GeGa₂Te₄ in I-4
functional: PET-MAD-S 1.6 (machine-learned potential)
cell volume per atom: 34.1 Å^3/atom

NbTaHf₂Ge₂ in Immm
functional: r2SCAN meta-GGA
cell volume per atom: 18.2 Å^3/atom

Ni₂LaPN in Cmcm
functional: MACE-MPA-0 (machine-learned potential)
cell volume per atom: 13.6 Å^3/atom

Pt₆Co₅W in Cmmm
functional: EAM (force field)
cell volume per atom: 13.5 Å^3/atom

Sc₂SbTe in R-3m
functional: GGA-PBEsol
cell volume per atom: 24.5 Å^3/atom

PbSr₂ in Pnma
functional: GGA-PBEsol
cell volume per atom: 37.6 Å^3/atom
experiment: volume = 38.47 Å³/atom (diffraction)

scandium orthoniobate in C2/c
functional: MACE-MPA-0 (machine-learned potential)
cell volume per atom: 11.5 Å^3/atom

Ag₃SF₂ in Immm
functional: PET-MAD-S 1.6 (machine-learned potential)
cell volume per atom: 15.9 Å^3/atom

Ni₅Ge in C2/m
functional: SevenNet-l3i5 (machine-learned potential)
cell volume per atom: 11.2 Å^3/atom

PbZrSe3 in Pnma
functional: r2SCAN meta-GGA
cell volume per atom: 28.0 Å^3/atom

Y4BSe2S in Cmmm
functional: DFT-LDA
cell volume per atom: 21.1 Å^3/atom

Au₄CsRbP₂ in F222
functional: GGA-PBEsol
cell volume per atom: 31.6 Å^3/atom

Ni₂ZnLi₃Na₃O₆ in P31m
functional: MACE-MPA-0 (machine-learned potential)
cell volume per atom: 11.2 Å^3/atom

IrTiSc in P-62m
functional: r2SCAN+SOC
cell volume per atom: 18.0 Å^3/atom

Ba₂C₂Br in C2/c
functional: r2SCAN meta-GGA
cell volume per atom: 28.1 Å^3/atom

HfZrTiPtAu2Al3 in Pm
functional: GGA-PBEsol
cell volume per atom: 17.3 Å^3/atom

W₃V₂Nb₂ in Cm
functional: PET-MAD-S 1.6 (machine-learned potential)
cell volume per atom: 15.9 Å^3/atom

HgCd₃As₈ in C222
functional: r2SCAN meta-GGA
cell volume per atom: 25.6 Å^3/atom

BiLaMgBaO₅ in Imm2
functional: WC
cell volume per atom: 15.1 Å^3/atom

Li₃NaC₄N₄ in Pm
functional: PET-OMat-S+D3(BJ) (machine-learned potential)
cell volume per atom: 17.6 Å^3/atom

discandium trisulfide in R-3c
functional: r2SCAN meta-GGA
cell volume per atom: 21.2 Å^3/atom

Bi₃SbSeTe₅ in Pm
functional: HSE06+D3
cell volume per atom: 33.0 Å^3/atom

Ga₂CuAgSe₄ in Amm2
functional: PET-MAD-S 1.6 (machine-learned potential)
cell volume per atom: 23.3 Å^3/atom

AlRh₂Mg in P4/mmm
functional: r2SCAN+SOC
cell volume per atom: 13.9 Å^3/atom

copper indium disulfide in Pna2₁
functional: r2SCAN+D3(BJ)
cell volume per atom: 20.9 Å^3/atom
experiment: CuInS2 (I-42d): volume = 21.04 Å³/atom (diffraction)

GaAl₂Ni₉ in P4/mmm
functional: PET-OMat-S (machine-learned potential)
cell volume per atom: 11.3 Å^3/atom

InAl3O6 in Cm
functional: r2SCAN meta-GGA
cell volume per atom: 10.1 Å^3/atom

WMoSb₃ in Cm
functional: SOGGA
cell volume per atom: 20.4 Å^3/atom

Pt₂Ta in Immm
functional: r2SCAN+SOC
cell volume per atom: 15.8 Å^3/atom
experiment: Pt2Ta (Cmcm): volume = 15.90 Å³/atom (diffraction)

AuPd₂Y₃Mg₃ in P-62m
functional: r2SCAN meta-GGA
cell volume per atom: 22.0 Å^3/atom

hafnium germanate in P4/nbm
functional: SevenNet-0 (machine-learned potential)
cell volume per atom: 10.4 Å^3/atom
experiment: HfGeO4 (I41/a): volume = 10.34 Å³/atom (diffraction)

Fe2Ni3 in C2/m
functional: HSE06 hybrid DFT
cell volume per atom: 11.6 Å^3/atom